DFT (PBEsol) predicts that O3-LiCrO₂ (ferromagnetic (112̄0) planes stacked antiferromagnetically) has a volume of 8.5 Å3/atom. In experiments on LiCrO2 (R-3m), the volume is 8.76 Å³/atom (diffraction).
r2SCAN meta-GGA predicts that U₂W intermetallic in No. 139 has a volume of 18.9 Å3/atom.
DFT-LDA gives MoRuCo intermetallic in No. 194 a volume of 12.6 Å3/atom.
LAK gives MnNi6Ga in P4/mmm (-1.6% uniaxial strain along [001]) (remark: doubtful) a volume of 11.7 Å3/atom.
LAK gives NbSe in P4/nmm a volume of 21.9 Å3/atom.
MACE-MPA-0 (machine-learned potential) predicts that Ba₄AsCl₅ in No. 71 has a volume of 37.3 Å3/atom.
rigid-ion Morse (force field) predicts that Al₂Ti₂O₇ (aluminum titanium oxide) in No. 15 has a volume of 12.0 Å3/atom.
DFT (PBEsol) gives SbNO in No. 24 a volume of 20.0 Å3/atom.